DFT results

NiPd in R-3m, initially R-3m / DFT-PBE / D(E) averaged from about 0.2 eV below to about 0.2 eV above E<sub>F</sub>: 1.580 states/eV per atom / mean Fermi speed: 2.593 10⁵ m/s / degree of spin polarisation around E<sub>F</sub>: -68.76 % / largest single-site spin moment (m<sub>max</sub>): 0.801 μ_B
CuW<sub>2</sub> in Fm-3m / DFT-PBE / calculated bandgap energy: 0.00 eV
Se (elemental selenium) in P3<sub>1</sub>21 / PBE+D3(BJ) / cell volume per atom: 24.4 Å3/atom; vs experiment: volume = 27.10 Å³/atom (diffraction)
ordered W<sub>0.75</sub>Mo<sub>0.25</sub>O<sub>3</sub> in P4/mmm / DFT (r2SCAN) / unit-cell edge length a: 7.609 Å / unit cell dimension c: 3.804 Å / volumetric mass density: 6.329 g/cm^3 / nearest-neighbor distance averaged over all atoms: 1.901 Å
AuLaSb<sub>2</sub> in P4/nmm / MACE-MPA-0 (machine-learned potential) / cell volume per atom: 26.7 Å3/atom; vs experiment: volume = 25.66 Å³/atom (diffraction)
Mo<sub>6</sub>S<sub>8</sub>Sb in R-3 / PET-OMAD-S (machine-learned potential) / formation energy per atom: -0.70 eV per atom
Al<sub>3</sub>As<sub>2</sub>P in P3m1, shear strain of +3% between the [11-20] and [0001] directions / GLLB-SC / hole eff. mass (directional harmonic avg.): 0.315 m_0
Al<sub>3</sub>N<sub>2</sub>P in P3m1, at the lattice parameters of Ga<sub>3</sub>N<sub>2</sub>P / DFT-PBEsol / D(E) averaged from about 0.4 eV below to about 0.4 eV above E<sub>F</sub>: 0.066 states/eV per atom
AgCa<sub>2</sub>Co in P4/mmm, (001) biaxial strain, ε = -2% / DFT-PBEsol / mean Fermi speed: 2.910 10⁵ m/s / largest single-site spin moment (m<sub>max</sub>): 0.333 μ_B / total energy per atom referenced to zero strain: 1.973 meV atom⁻¹ / average in-plane stress (tensile positive): -0.346 GPa
ordered Hf<sub>0.25</sub>Ti<sub>0.75</sub>N in R-3m / DFT (r2SCAN) / D(E) averaged from about 0.2 eV below to about 0.2 eV above E<sub>F</sub>: 0.374 states/eV per atom
MgZnO2 in P3m1, at 3 GPa / DFT-PBEsol / calculated bandgap energy: 1.75 eV; vs experiment: Mg0.5Zn0.5O (alloy): band gap = 4.5 eV (film, metastable solid solution)
Ge2InGaTe5 in P3m1, +2% biaxial strain in the (0001) plane / rev-vdW-DF2 / unit-cell edge length a: 4.285 Å / unit cell dimension c: 16.21 Å / volumetric mass density: 6.234 g/cm^3 / nearest-neighbor distance averaged over all atoms: 2.911 Å / shortest Ge–neighbor distance in the first coordination shell: 2.928 Å / largest Ge–ligand distance in the first coordination shell: 3.043 Å
tetragonal magnesium difluoride, (001) biaxial strain, ε = -2.4% / DFT-PBEsol / min. optical phonon freq. at Γ (imag. as negative): 60.27 cm⁻¹ / ε<sub>∞</sub> (isotropic average): 2.052 / direction-averaged n(0): 1.432 / birefringence (n<sub>e</sub> − n<sub>o</sub>): 0.014; vs experiment: unstrained MgF2 (P42/mnm): refractive index = 1.35 (at 4300 nm, Irtran-1), size of the birefringence = 0.012 (single crystal, at 589.3 nm); unstrained MgF2 (rutile, P42/mnm): electronic permittivity = 1.9
PdTe2 in P-3m1 / DFT-PBEsol / D(E) averaged from about 0.2 eV below to about 0.2 eV above E<sub>F</sub>: 0.479 states/eV per atom / mean Fermi speed: 6.689 10⁵ m/s
ordered Sc<sub>0.5</sub>In<sub>0.5</sub>N in P3m1, (0001) biaxial strain, ε = -1.5% / DFT-PBEsol / strain perpendicular to the (0001) plane: 1.883 %
spinel nickel(II) chromite in Fd-3m, +4.5% biaxial (001) strain at constant perpendicular cell length / DFT-PBEsol / magnetic moment: 0.57 Bohr magnetons per atom; vs experiment: unstrained NiCr2O4 (spinel, Fd-3m): saturation moment per atom = 0.043 μB
MnNPSn in P3m1, +0.5% uniaxial strain parallel to [1-100] / DFT-PBE / D(E) averaged from about 0.2 eV below to about 0.2 eV above E<sub>F</sub>: 0.497 states/eV per atom / mean Fermi speed: 3.201 10⁵ m/s / degree of spin polarisation around E<sub>F</sub>: -21.46 % / largest single-site spin moment (m<sub>max</sub>): 2.486 μ_B
WS<sub>2</sub> (tungsten(IV) sulfide) in P6<sub>3</sub>/mmc / PBE+D3(BJ) / cell volume per atom: 17.4 Å3/atom; vs experiment: volume = 17.68 Å³/atom (diffraction)
C<sub>3</sub>Mo<sub>2</sub>Ti<sub>2</sub> in R3m, (0001) biaxial strain, ε = -1% / DFT-PBEsol / D(E) averaged from about 0.2 eV below to about 0.2 eV above E<sub>F</sub>: 0.520 states/eV per atom / total energy per atom referenced to zero strain: 3.937 meV atom⁻¹ / average in-plane stress (tensile positive): -5.679 GPa
KLaO<sub>6</sub>Ti<sub>2</sub> in Amm2 / WC / formation energy per atom: -3.29 eV per atom
TaWCO in P3m1 / PET-OMAD-S (machine-learned potential) / elastic stiffness constant C<sub>11</sub>: 272.5 GPa / elastic stiffness constant C<sub>12</sub>: 176.3 GPa / elastic stiffness constant C<sub>13</sub>: 224.9 GPa / elastic stiffness constant C<sub>33</sub>: 481.2 GPa / elastic stiffness constant C<sub>44</sub>: -26.02 GPa
NbO<sub>5</sub>Ta in Cm, shear strain of +2.25% between the [100] and [010] directions / DFT-PBE / calculated direct gap E<sub>g</sub>,dir: 2.846 eV
Zn2TeSe in P-4m2 / DFT-PBE / calculated bandgap energy: 0.86 eV; vs experiment: ZnSe0.5Te0.5 (alloy, F-43m): band gap = 2.12 eV
GaSbSe<sub>2</sub>Te in R3m / DFT (LDA) (remark: without LO-TO splitting) / top zone-centre optical mode: 199 cm⁻¹
Br<sub>4</sub>CuIn in C2/m / MACE-MPA-0+D3(BJ) (machine-learned potential) / cell volume per atom: 26.5 Å3/atom
defect chalcopyrite cadmium gallium telluride / PBEsol0 / calculated direct gap E<sub>g</sub>,dir: 2.302 eV
TaWS4 in Cm, +1.2% uniaxial strain along [100] / PBE+D3(BJ) / largest W–ligand distance in the first coordination shell: 2.428 Å / avg. transverse strain ε<sub>T</sub>: -0.076 %
AsGaPTl in R3m / PET-OMAD-S (machine-learned potential) / elastic stiffness constant C<sub>44</sub>: 25.07 GPa
W4S5Se3 in Cm, Cm order with 45% unlike pairs / PBE+D3(BJ) / cell volume per atom: 18.4 Å3/atom
FeB (iron monoboride) in Pnma, +2% biaxial (010) strain at constant perpendicular cell length / DFT-PBEsol / magnetic moment: 0.58 Bohr magnetons per atom; vs experiment: unstrained FeB (FeB type, Pnma): saturation moment per atom = 0.56 μB (bulk magnetic measurements)
Al<sub>2</sub>O<sub>6</sub>SrTi in P4/mmm, at the lattice parameters of SrAl<sub>2</sub>HfO<sub>6</sub> / DFT-PBEsol / nearest-neighbor distance averaged over all atoms: 1.970 Å / mean distance between the titanium site and the 12 closest atoms: 2.482 Å
SnO in Pmn21, -1% uniaxial strain along [001] / PBE0@PBE / calculated bandgap energy: 2.66 eV; vs experiment: unstrained SnO (P4/nmm): band gap = 0.7 eV (indirect, optical absorption)